Computed values

When Ti6GaPb (P-6m2) (+3% uniaxial strain along [11-20]) is calculated with DFT (PBE), the cell parameter along the c axis is 4.718 angstrom, the theoretical density is 6.611 g/cc, the mean NN distance is 2.857 angstrom, the shortest Pb nearest-neighbour distance is 2.892 angstrom, the largest Pb–ligand distance in the first coordination shell is 3.017 angstrom and the ⟨ε⊥⟩ is -1.140 %.

When ordered In0.8Ga0.2P0.6As0.4 (R3m) is calculated with DFT (PBEsol), the ΔHf is -0.19 eV atom⁻¹.

We ran MACE-MPA-0 (machine-learned potential) on ordered PdNiSi0.5Ge1.5 (Pm) (remark: without LO-TO splitting) and found that its maximum zone-center phonon frequency (no LO-TO splitting) is 327 cm-1.

When LaAuAl3 (I4mm) is calculated with PET-OMat-S (machine-learned potential), the volume per atom is 21.0 Å³ per atom.

We ran MACE-MPA-0 (machine-learned potential) on ordered SbGa0.5Al0.5N2 (P3m1) (remark: without LO-TO splitting) and found that its maximum zone-center phonon frequency (no LO-TO splitting) is 624 cm-1.

When t-ZrO2 (+1% uniaxial strain along [100]) is calculated with rigid-ion Morse (force field) (remark: doubtful: this method may have relaxed the cell to another structure than the given one), the ΔE vs. the undeformed cell is 1.154 meV atom⁻¹ and the tension-positive uniaxial stress is 3.321 GPa.

We ran rev-vdW-DF2 on ordered SnS0.25Se0.75 (Pm) (-1% uniaxial strain along [001]) and found that its volume per atom is 26.6 Å³ per atom.

When ordered WGe0.5Si1.5 (Amm2) is calculated with DFT (PBEsol), the cell length a is 4.567 angstrom, the b is 4.571 angstrom, the cell parameter along the c axis is 7.910 angstrom, the theoretical density is 10.55 g/cc, the mean NN distance is 2.608 angstrom and the shortest W nearest-neighbour distance is 2.608 angstrom.

When CoPdNi2Ge4 (Pm) (-1.5% uniaxial strain along [100]) is calculated with DFT (PBE), the density of states within about 0.2 eV of the Fermi energy is 0.326 states/eV per atom.

We ran PET-OMAD-S (machine-learned potential) on AuInSn2 (P-3m1) (remark: without LO-TO splitting) and found that its maximum zone-center phonon frequency (no LO-TO splitting) is 131 cm-1.

When CaMn4O8 (R-3m) (+1% biaxial strain in the (0001) plane, other dimensions held) is calculated with DFT (PBE), the density of states within about 0.4 eV of the Fermi energy is 0.367 states/eV per atom, the spin polarization P close to the Fermi level is -97.54 % and the largest atomic spin magnetic moment is 2.490 Bohr magnetons.

We ran rev-vdW-DF2 on ordered W0.5Mo0.5O3 (P21/m) (+3% biaxial strain in the (001) plane) and found that its volume per atom is 13.0 Å³ per atom.

When ordered Si0.5Ge0.5 (Cc) (-3% biaxial strain in the (010) plane) is calculated with DFT (PBEsol) (remark: doubtful), the ΔE vs. the undeformed cell is 22.42 meV atom⁻¹.

When HfMoN2 (P-3m1) is calculated with r2SCAN meta-GGA, the theoretical density is 11.68 g/cc, the mean NN distance is 2.177 angstrom, the cell length a is 3.001 angstrom, the cell parameter along the c axis is 11.03 angstrom and the average distance from the Mo site to its 6 nearest neighbors is 2.179 angstrom.

We ran GW (G0W0@PBEsol) on ordered In0.5Al0.5P (P-4m2) (+1% uniaxial strain along [001]) and found that its calculated smallest valence-to-conduction band gap at the same k-point is 2.424 eV. As measured, In0.5Al0.5P (zincblende random alloy, F-43m) has a smallest direct gap of 2.6 eV (film, low-temperature optical absorption).

When CdCo3O4 (P-4m2) is calculated with DFT (PBE) (remark: not the ground state), the magnetic moment is 1.08 Bohr magnetons per atom.